First-principles data

According to SCAN+rVV10, CaPdO3 [P6322] has an E_form of -1.78 eV per atom. At the GFN1-xTB (tight binding) level, w-BN (+1.2% [1-100] uniaxial strain) shows a calculated minimum direct band gap of 9.377 eV. In the lab, BN (hexagonal layered, P63/mmc) shows a smallest direct gap of 6.36 eV (film, 300 K, photocurrent excitation spectroscopy).